{"formula": "TiGe₃O₈", "sg": "Immm, orthorhombic", "case": "(001) facet", "xc": "r2SCAN", "E_vac − E_VBM [eV]": 8.10}
{"formula": "SrSnO₃", "sg": "Cmcm, orthorhombic", "case": "(130) facet", "xc": "r2SCAN", "E_vac − E_VBM [eV]": 4.65, "measured": "SrSnO3 (Pnma): ionisation energy = 8.024 eV (film, 11 nm, in situ UPS)"}
{"formula": "Tl₃BiF₆", "sg": "P2₁/c, monoclinic", "case": "(100) facet", "xc": "r2SCAN", "E_vac − E_VBM [eV]": 5.90}
{"formula": "ZnB₂Se₄", "sg": "I4̄2m, tetragonal", "case": "(101) facet", "xc": "r2SCAN+rVV10", "E_vac − E_VBM [eV]": 5.65}
{"formula": "IrSiSe", "sg": "P2₁/c, monoclinic", "case": "(100) facet", "xc": "r2SCAN", "E_vac − E_VBM [eV]": 5.57}
{"formula": "Cs₂LiTaO₄", "sg": "Cmc2₁, orthorhombic", "case": "(010) facet", "xc": "r2SCAN", "E_vac − E_VBM [eV]": 4.27}
{"formula": "LuSbS₃", "sg": "Pnma, orthorhombic", "case": "(001) facet", "xc": "r2SCAN+rVV10", "E_vac − E_VBM [eV]": 6.17}
{"formula": "KGa₅Te₈", "sg": "P2, monoclinic", "case": "(001) facet", "xc": "r2SCAN", "E_vac − E_VBM [eV]": 3.14}
{"formula": "Pb₂TiO₆", "sg": "P4₂/mnm, tetragonal", "case": "(110) facet", "xc": "r2SCAN+U", "E_vac − E_VBM [eV]": 7.41}
{"formula": "Tb2OBr3", "sg": "C2/m", "case": "(20-1) surface", "xc": "r2SCAN+rVV10", "remark": "4f levels left out", "E_vac − E_VBM [eV]": 4.06}
{"formula": "AlTaN2", "sg": "P63/mmc", "case": "(10-11) surface", "xc": "r2SCAN", "E_vac − E_VBM [eV]": 3.91}
{"formula": "AlSbTe", "sg": "Pnma, orthorhombic", "case": "(001) facet", "xc": "r2SCAN+rVV10", "E_vac − E_VBM [eV]": 4.98}
{"formula": "BaSrHgSn", "sg": "P4/nmm, tetragonal", "case": "(101) facet", "xc": "r2SCAN", "E_vac − E_VBM [eV]": 2.73}
{"formula": "c-BAs", "case": "(110) facet", "xc": "r2SCAN", "E_vac − E_VBM [eV]": 5.28}
{"formula": "NiSiO₃", "sg": "C2/c, monoclinic", "case": "(110) facet", "xc": "r2SCAN+U", "E_vac − E_VBM [eV]": 7.29}
{"formula": "(SF₃)(BF₄)", "sg": "I4̄, tetragonal", "case": "(110) facet", "xc": "r2SCAN+rVV10", "E_vac − E_VBM [eV]": 9.58}
{"formula": "ZrTi₃O₈", "sg": "I4̄2d, tetragonal", "case": "(110) facet", "xc": "r2SCAN+rVV10", "E_vac − E_VBM [eV]": 7.17}
{"formula": "Tl₂BiInSe₄", "sg": "R3̄m, rhombohedral", "case": "(011̄8) facet", "xc": "r2SCAN", "E_vac − E_VBM [eV]": 4.59}
{"formula": "Zn4As2Br3", "sg": "Pa-3", "case": "(111) surface", "xc": "r2SCAN", "E_vac − E_VBM [eV]": 6.06}
{"formula": "ZnNi₂O₃", "sg": "P3̄m1, trigonal", "case": "(101̄2) facet", "xc": "r2SCAN", "E_vac − E_VBM [eV]": 4.80}
{"formula": "MgAl2Nb4O10", "sg": "Pnnm", "case": "(010) surface", "xc": "r2SCAN", "E_vac − E_VBM [eV]": 2.09}
{"formula": "Cs2NaPd3IrTe6", "sg": "R-3m", "case": "(0001) surface", "xc": "r2SCAN+rVV10", "E_vac − E_VBM [eV]": 2.86}
{"formula": "Mg2In2SeS4", "sg": "P-3m1", "case": "(0001) surface", "xc": "r2SCAN+rVV10", "E_vac − E_VBM [eV]": 5.40}
{"formula": "Hg₃UO₆", "sg": "R3̄, rhombohedral", "case": "(011̄2) facet", "xc": "r2SCAN", "E_vac − E_VBM [eV]": 6.84}
{"formula": "NiV₂O₆", "sg": "C2/m, monoclinic", "case": "(001) facet", "xc": "r2SCAN+U", "E_vac − E_VBM [eV]": 7.09}
{"formula": "LiFe₂F₇", "sg": "P2₁/c, monoclinic", "case": "(100) facet", "xc": "r2SCAN+U", "E_vac − E_VBM [eV]": 9.21}
{"formula": "Li₂SiO₃", "sg": "Cmc2₁, orthorhombic", "case": "(100) facet", "xc": "r2SCAN", "E_vac − E_VBM [eV]": 6.18}
{"formula": "CsNaPdP₂", "sg": "Cmcm, orthorhombic", "case": "(110) facet", "xc": "r2SCAN+rVV10", "E_vac − E_VBM [eV]": 2.10}
{"formula": "CuAlS₂", "sg": "Pmc2₁, orthorhombic", "case": "(010) facet", "xc": "r2SCAN", "E_vac − E_VBM [eV]": 5.14}
{"formula": "GeSi₃", "sg": "I4̄2d, tetragonal", "case": "(100) facet", "xc": "r2SCAN", "E_vac − E_VBM [eV]": 5.09}
{"formula": "Tl₂NiMnO₆", "sg": "P2₁/c, monoclinic", "case": "(112̄) facet", "xc": "r2SCAN", "E_vac − E_VBM [eV]": 5.81}
{"formula": "Sr₂MnWO₆", "sg": "P2₁/c, monoclinic", "case": "(010) facet", "xc": "r2SCAN", "E_vac − E_VBM [eV]": 4.41}